First-principles data

Within r2SCAN+rVV10, Cs2AuN3 (space group P4/mmm) is found to have a density of 5.17 g/cm³ and a cohesive energy of 3.54 eV/atom.
orthorhombic RbMgPS4 (space group I222) was studied in r2SCAN+rVV10, where its energy of formation equals -1.05 eV/atom.
orthorhombic YbHfO3 (space group Pnma) was studied in r2SCAN meta-GGA, where its energy of formation equals -3.61 eV/atom.
cubic Sc3SnB (space group Pm-3m) was studied in r2SCAN+rVV10, for the best-conducting or the mean polarisation, where its energy of the lowest plasmon for the best-conducting or the mean polarisation equals 7.66 eV.
Within Boltzmann equation in r2SCAN, marcasite iron ditelluride is found to have a mean lattice thermal conductivity at 300 K by the Boltzmann equation in r2SCAN of 18.44 W/(m K) and a lattice thermal conductivity in r2SCAN at 300 K in grains of 50 nm of 7.6 W/(m K). Experimentally, FeTe2 (Pnnm) has a thermal conductivity of 3.36 W/(m K) (polycrystal, 300 K, measured total).
rhombohedral CaYSe2 (space group R-3m) was studied in r2SCAN meta-GGA, where its width of the clear window above the lowest plasmon equals 1.55 eV, its width of the hyperbolic range of photon energy equals 0.06 eV, its chroma C* equals 28, its lightness L* equals 34, its redness a* equals 28 and its yellowness b* equals -4.
Within r2SCAN+rVV10, monoclinic LiLaTe2 (space group P21/c) is found to have an energy of formation of -1.60 eV/atom.
Within AMSET (r2SCAN's bands fitted to HSE06's, with spin-orbit coupling), YHPo (space group P-6m2) (temperature: 300, bands: hse06, carriers: holes, doping: 19) is found to have a Seebeck coefficient with 10¹⁹ holes per cm³ at 300 K by AMSET of 222 μV/K.
trigonal InTeI (space group P3m1) was studied in r2SCAN+rVV10, where its density-of-states mass of the electrons equals 0.18 mₑ, its electron mass in the lightest direction equals 0.16 mₑ, its electron mass in the heaviest direction equals 0.25 mₑ, its electrons' distance to the next band at their edge equals 3.08 eV, its density-of-states mass of the holes equals 2.93 mₑ and its hole mass in the lightest direction equals 1.59 mₑ.
monoclinic HgBi2P2 (space group C2/m) was studied in r2SCAN+rVV10, where its net moment equals 0.00 μB/atom.
orthorhombic SbTeBr (space group Pnma) was studied in r2SCAN+D4, where its calculated band gap equals 1.17 eV.
trigonal Ag2ICl (space group P3m1) was studied in r2SCAN+rVV10, where its mean electron mass equals 0.28 m_e.
Ra3Ba2Ge3 (space group I-42m) was studied in r2SCAN meta-GGA, where its calculated band gap equals 0.00 eV.
orthorhombic SrPdCd2 (space group Cmcm) was studied in DFT (PBEsol), where its density equals 7.49 g/cm³ and its states at Fermi level equals 0.56 per eV per atom.
Within anisotropic Eliashberg theory in PBEsol, rhombohedral PtTe (space group R-3m) is found to have a superconducting temperature by anisotropic Eliashberg theory of 0.4 K. In the lab, it shows a superconducting temperature of 0.57 K (by resistivity, susceptibility and heat capacity, on single crystals).
orthorhombic Y2UO6 (space group Immm) was studied in HSE06 hybrid DFT, where its calculated band gap equals 3.11 eV.